PBE run on cubic perovskite lead metastannate, at 4 GPa finished: volume = 13.7 Å³ per atom; vs measured: PbSnO3 (Fd-3m) at ambient pressure: volume 15.39 Å³/atom (diffraction)
MACE-MPA-0 (machine-learned potential) run on Sr2LaRuO6 (space group R-3, rhombohedral) finished: volume = 15.1 Å³ per atom
PBE+D3(BJ) run on MoSSe (space group P-6m2, hexagonal), +2% biaxial strain in the (0001) plane finished: volume = 19.1 Å³ per atom
r2SCAN run on GeSi5 (space group Cm, monoclinic), +1.2% biaxial strain in the (001) plane finished: volume = 22.4 Å³ per atom
MACE-MPA-0 (machine-learned potential) run on PdGeO2 (space group R-3m, rhombohedral), +2.4% biaxial strain in the (0001) plane finished: volume = 12.8 Å³ per atom
WC run on HgZn3S2Se2 (space group Amm2, orthorhombic), +1% biaxial strain in the (010) plane finished: volume = 23.1 Å³ per atom
PBEsol run on rock-salt calcium monotelluride (space group Fm-3m, cubic) finished: volume = 31.1 Å³ per atom; vs measured: volume 31.93 Å³/atom (diffraction)
PBE+D3(BJ) run on Cu2SbBr (space group P3m1, trigonal) finished: volume = 23.4 Å³ per atom
MACE-MPA-0+D3(BJ) (machine-learned potential) run on LiCuAg6O4 (space group C2, monoclinic), -2% biaxial strain in the (010) plane (remark: doubtful) finished: volume = 13.9 Å³ per atom
PBEsol run on Fe3Ni3Se4 (space group Cm, monoclinic) finished: volume = 15.7 Å³ per atom
LDA run on HfTi3Si4 (space group Pmma, orthorhombic) finished: volume = 14.5 Å³ per atom
PBE run on Na2PtO2 (space group Immm, orthorhombic) finished: volume = 14.1 Å³ per atom; vs measured: volume 13.71 Å³/atom (diffraction)
PBEsol run on hexagonal close-packed lanthanum metal finished: volume = 34.8 Å³ per atom; vs measured: La (Fm-3m): volume 37.03 Å³/atom (diffraction)
rigid-ion Morse (force field) run on TiSi2O6 (space group C2, monoclinic), -0.5% biaxial strain in the (100) plane finished: volume = 14.2 Å³ per atom
PET-MAD-S 1.6 (machine-learned potential) run on HfZr2NbO8 (space group P-4m2, tetragonal) finished: volume = 11.0 Å³ per atom
PBE run on cubic lead hafnium oxide, at 12 GPa finished: volume = 13.4 Å³ per atom; vs measured: PbHfO3 (Pbam) at ambient pressure: volume 14.10 Å³/atom (100 K, diffraction)